{"compound": "Cs₂S₃", "space_group": "No. 36", "method": "GLLB-SC", "calculated energy gap [eV]": 3.01}
{"compound": "YBiMn₂O₆", "space_group": "No. 146", "method": "r²SCAN", "magnetic moment [μB per atom]": 0.80}
{"compound": "MgMn", "space_group": "Pm-3m", "method": "GGA-PBEsol", "cell volume per atom [Å³ per atom]": 16.2}
{"compound": "Al₃As₂Sb", "space_group": "No. 44", "system": "+1% biaxial strain parallel to (001)", "method": "GGA-PBEsol", "cell volume per atom [Å³ per atom]": 25.1}
{"compound": "Mg₅ZnSe₆", "space_group": "No. 65", "method": "GGA-PBEsol", "E_form [eV/atom]": -1.11}
{"compound": "O3-NaRhO2", "space_group": "R-3m", "system": "-1.5% biaxial strain in the (0001) plane", "experiment": "unstrained NaRhO2 (R-3m): volume = 10.75 Å³/atom (diffraction)", "method": "MACE-MPA-0+D3(BJ) (machine-learned potential)", "cell volume per atom [Å³ per atom]": 10.8}
{"compound": "SiGe", "space_group": "P3m1", "system": "at 1 GPa", "method": "Tersoff (force field)", "lowest ω_opt(Γ) (< 0 if imaginary) [cm-1]": 86.08}
{"compound": "Pd", "space_group": "No. 229", "experiment": "Pd (Fm-3m): volume = 14.71 Å³/atom (diffraction)", "method": "PET-MAD-S 1.6 (machine-learned potential)", "cell volume per atom [Å³ per atom]": 15.1}
{"compound": "Hf₃Zr₂Si₄N", "space_group": "No. 160", "method": "SevenNet-l3i5 (machine-learned potential)", "remark": "doubtful: it relaxed to a cell whose proportions differ from the given one's by over 8%", "arithmetic mean of the Voigt and Reuss shear moduli [GPa]": 50.07, "aggregate Young's modulus Y (VRH) [GPa]": 135.6, "single-crystal elastic constant C11 [GPa]": 203.6, "single-crystal elastic constant C12 [GPa]": 103.6, "single-crystal elastic constant C13 [GPa]": 144.6, "single-crystal elastic constant C33 [GPa]": 217.3}
{"compound": "SiC", "space_group": "No. 156", "system": "ε_biax = +2.4% in the (10-10) plane, all other strains zero", "experiment": "unstrained SiC (3C and 6H): static permittivity = 9.7", "method": "GGA-PBEsol", "total (electronic + ionic) dielectric constant": 10.8}
{"compound": "ordered Hf₀.₅Ti₀.₅O₂", "space_group": "No. 30", "system": "+2.4% biaxial strain parallel to (001)", "method": "GGA-PBE", "distance from O to its farthest first-shell neighbor [Å]": 2.246, "strain component in the direction normal to (001) [%]": -2.375}
{"compound": "W₂Mo₂S₇Se", "space_group": "No. 8", "system": "-1.2% biaxial strain parallel to (100)", "method": "GFN1-xTB (tight binding)", "remark": "doubtful", "electron effective mass [m₀]": 1.07}